First-principles data

CaPb2F6 (space group Immm, #71) by r2SCAN => low-frequency dielectric constant 19.0
Ru3Mo3Al2 (space group R32, #155) by r2SCAN => enthalpy of formation -0.21 eV/atom
Rb2SeF4Br2 (space group I4/mmm, #139) by r2SCAN => lowest ω_opt(Γ) (< 0 if imaginary) 22.01 1/cm, average high-frequency dielectric constant 3.013, long-wavelength index of refraction (isotropic average) 1.736, double refraction (ne − no) 0.584
Be5Zr (space group P6/mmm, #191) by r2SCAN => average volume per atom 10.4 Å^3/atom
nickel monoboride (space group Cmcm, #63), -4.5% strain applied along the [010] axis by PBEsol+DMFT => largest screened d-shell local moment in the paramagnetic phase 0.030 Bohr magnetons, largest instantaneous d-electron local moment 1.054 Bohr magnetons, quasi-particle mass in units of the bare band mass 1.160
Ni3Co2Cu (space group P-3m1, #164), constrained to the Ti3Co2Cu lattice by r2SCAN => N(E) within ~0.2 eV of EF 1.312 states/eV per atom, spin polarization ratio near the Fermi energy -73.76 %, maximum spin magnetic moment on a single atom 2.201 Bohr magnetons
Sr2HfAlO6 (space group Fm-3m, #225) by PBEsol => electrical resistivity at 300 K 33.8 μΩ·cm
TiW2C2 (space group Immm, #71), constrained to the TiNb2C2 lattice by HSE06 => lowest ω_opt(Γ) (< 0 if imaginary) 142.5 1/cm
Mg2ZnO3 (space group P3m1, #156), under 3 GPa by PBEsol => average volume per atom 11.6 Å^3/atom
Sn2Ge5Si (space group P3m1, #156), +3% strain applied along the [0001] axis by LDA => elastic strain energy 8.808 meV per atom, uniaxial stress σ (positive in tension) 3.595 GPa
A15 Mo3Si (space group Pm-3n) by PET-OMat-S (machine-learned potential) => enthalpy of formation -0.33 eV/atom [experimental value: formation enthalpy -118.4 kJ/mol, or -0.3068 eV/atom (298 K, thermochemical tables)]
TiAu4 (space group I4/m, #87), +0.75% strain applied along the [100] axis by EAM (force field) (remark: without LO-TO splitting) => maximum zone-center phonon frequency (no LO-TO splitting) 188 1/cm